DFT results

[r2SCAN] B2 cobalt aluminide in No. 221: electron-phonon coupling constant λ = 0.056, electrons' mean free path at 300 K = 86.01 nm
[PBEsol] L10 NiCu in P4/mmm: mean Fermi velocity = 2.837 10⁵ m/s, shear modulus (Hill average) = 72.54 GPa, Young's modulus (Hill average) = 193.8 GPa, elastic constant C11 = 319.4 GPa, elastic constant C12 = 104.3 GPa, elastic constant C13 = 168.8 GPa; vs measured: Cu0.5Ni0.5 (alloy, Fm-3m): Young's modulus = 200 GPa (film, homogeneous annealed foil, (111) texture, in-plane, microtensile test)
[PBEsol] Heusler YPd2Pb in No. 225: density = 10.84 g/cm³, mean distance to the nearest neighbour = 2.937 Å, lattice constant a = 6.782 Å, mean distance from the Pb site to its 8 nearest neighbours = 2.937 Å; vs measured: a = 6.786 Å (powder X-ray diffraction)
[r2SCAN] L12 Pt3Y in No. 221: calculated band gap = 0.0 eV
[LDA] NiCu2Al3 in P4/mmm: density of states within about 0.2 eV of the Fermi level = 0.205 states/eV per atom
[PBEsol] zinc-blende Si0.5Ge0.5, at 1 GPa: lattice constant a = 5.535 Å, density = 3.945 g/cm³, mean distance to the nearest neighbour = 2.397 Å, shortest distance from Si to its first shell of neighbours = 2.397 Å, longest distance from Si to its first shell of neighbours = 2.397 Å, change in volume = -1.179 %
[PBEsol] LiBeP in No. 129 (remark: without LO-TO splitting): top optical phonon = 625 cm-1
[PBEsol] Ni2Al3 in No. 164, constrained to the Pt2Al3 lattice: mean distance to the nearest neighbour = 2.537 Å, mean distance from the Ni site to its 11 nearest neighbours = 2.660 Å
[PBEsol] LiAg in No. 187, constrained to the LiPt lattice: calculated band gap = 0.0 eV
[PET-OMAD-S (machine-learned potential)] zinc-blende boron phosphide: longitudinal speed of sound in a polycrystal = 10.60 km/s, transverse speed of sound in a polycrystal = 6.666 km/s, elastic Debye temperature = 966.9 K; vs measured: Debye temperature = 985 K
[PBEsol] TiCd in No. 129, under biaxial strain of +3% in the (001) plane (remark: doubtful): energy relative to the unstrained cell = 13.56 meV/atom
[HSE06+D3(BJ)] wurtzite ZnO in P63mc, +1.2% biaxial strain in the (0001) plane: calculated band gap = 2.5 eV; vs measured: unstrained ZnO (P63mc): band gap = 3.2 eV (300 K)
[LDA] rock-salt strontium sulfide: calculated smallest direct gap = 2.617 eV; vs measured: smallest direct gap = 4.83 eV (NaCl structure, 2 K, at X)
[rSCAN] LiRhAl2 in Fm-3m: density of states within about 0.2 eV of the Fermi level = 0.350 states/eV per atom, mean Fermi velocity = 8.518 10⁵ m/s
[PBEsol] cubic rubidium selenide, under biaxial strain of -1.5% in the (001) plane: energy relative to the unstrained cell = 2.245 meV/atom, mean in-plane stress, positive in tension = -0.454 GPa
[PBEsol] TaZn2 in No. 227: phonon-limited resistivity at 300 K = 19 μΩ cm
[r2SCAN] ZnCu in No. 194: resistivity from phonons at 300 K (in the basal plane) = 4.143 μΩ cm, resistivity from phonons at 300 K (along c) = 3.445 μΩ cm, electron-phonon coupling constant λ = 0.281, electrons' mean free path at 300 K = 19.97 nm; vs measured: ZnCu (Pm-3m): resistivity = 5 μΩ cm
[PBEsol] HfCo2Si2 in I4/mmm: bulk modulus = 207 GPa
[PBEsol] SrGe4 in No. 139: Drude plasma energy (in the basal plane) = 7.614 eV, Drude plasma energy (along c) = 2.975 eV, resistivity times mean free path, ρλ (mean over directions) = 11.40 10⁻¹⁶ Ω m², resistivity times mean free path, ρλ (in the basal plane) = 8.666 10⁻¹⁶ Ω m², resistivity times mean free path, ρλ (along c) = 30.90 10⁻¹⁶ Ω m²
[PBEsol+D3(BJ)] hexagonal sodium phosphide in No. 194, +2% (0001) biaxial strain, out-of-plane dimension fixed: energy relative to the unstrained cell = 4.385 meV/atom, mean in-plane stress, positive in tension = 1.563 GPa
[r2SCAN] lanthanum hexaboride in No. 221: energy of formation = -0.6 eV/atom; vs measured: formation enthalpy = -400 kJ/mol (cubic hexaboride)
[PBEsol] Ca2PI in No. 166: energy of formation = -1.5 eV/atom
[revPBE] zinc-blende indium phosphide in No. 216, ε_[001] = -0.75%, uniaxial: volume = 27 Å³/atom; vs measured: unstrained InP (F-43m): volume = 25.03 Å³/atom (diffraction)
[PET-OMAD-S (machine-learned potential)] CoRh2Al3 in No. 164: shear modulus (Hill average) = 94.77 GPa, Young's modulus (Hill average) = 243.3 GPa, highest zone-centre vibration of the computed cell = 342.3 cm⁻¹, energy of mixing from CoAl and RhAl in the Pm-3m structure = 24.33 meV/atom, Poisson's ratio (Hill average) = 0.284, longitudinal speed of sound in a polycrystal = 6.414 km/s